First-principles data

MACE-MPA-0 (machine-learned potential) run on hexagonal Ni3CuAl2 intermetallic (P-6m2) (remark: without LO-TO splitting) finished: top optical phonon = 368 cm-1
r2SCAN run on epsilon-iron monosilicide (P2_13), (001) biaxial strain, ε = -0.8% (remark: without LO-TO splitting) finished: top optical phonon = 499 cm-1; vs observed: unstrained FeSi (cubic B20, P213): highest zone-centre phonon 454 cm⁻¹ (single crystal, 4 K, far-infrared reflectivity)